At the DFT (LDA) level, W2MoS6 in P3m1, no. 156 ((0001)-plane biaxial strain: +3%) shows a computed lowest direct bandgap of 1.295 eV. According to GW (G₀W₀@PBE), Cu2InGaO4 in P-3m1, no. 164 (at 12 GPa) has a computed lowest direct bandgap of 2.545 eV. According to GW (G₀W₀@PBE), Ag2InScO4 in P-3m1 (+2% biaxial strain in the (0001) plane) has a computed lowest direct bandgap of 2.689 eV. At the HSE06@PBE level, HfSnS2Se2 in P3m1, no. 156 ((0001)-plane biaxial strain: +2%) shows a computed lowest direct bandgap of 1.568 eV. According to PBE+D3(BJ), ScSb3Se3Te3 in R3m, no. 160 (remark: doubtful: the gap is so narrow that the bands may be crossed or inverted) has a computed lowest direct bandgap of 0.173 eV. According to DFT (r2SCAN), AlN in P-6m2 has a computed lowest direct bandgap of 2.158 eV. When AlN (F-43m) is measured, the smallest direct gap is 5.93 eV (film, spectroscopic ellipsometry). At the DFT (LDA) level, InAl4BN6 in P3m1, no. 156 shows a computed lowest direct bandgap of 1.255 eV. According to HSE06@PBE, BaZnAsF in P4/nmm, no. 129 has a computed lowest direct bandgap of 0.954 eV. At the HSE06@PBE level, a two-dimensional crystal of SnSe (biaxially strained in plane by -2%) shows a computed lowest direct bandgap of 1.230 eV. At the HSE06@PBE level, a two-dimensional crystal of Al2SeS (biaxially strained in plane by +1%) shows a computed lowest direct bandgap of 3.513 eV. According to GW (G₀W₀@PBE), GaYSb2 in P3m1 has a computed lowest direct bandgap of 0.588 eV. According to DFT (r2SCAN), chalcopyrite AgGaSe2 in I-42d, no. 122 has a computed lowest direct bandgap of 0.768 eV. In the lab, it shows a band gap of 1.8 eV (chalcopyrite, 298 K, direct). At the HSE06@PBE level, CsCl-type CsAu (+2.4% strain applied along the [001] axis) shows a computed lowest direct bandgap of 1.963 eV. According to DFT (PBE), a two-dimensional crystal of Sb2SeTe2 (biaxially strained in plane by +1.2%) has a computed lowest direct bandgap of 0.892 eV. According to hybrid DFT (HSE06), K6SbPTe8 in Amm2 has a computed lowest direct bandgap of 1.051 eV. At the HSE06@PBE level, Mg3Zn3SSe5 in Cm, no. 8 shows a computed lowest direct bandgap of 2.708 eV.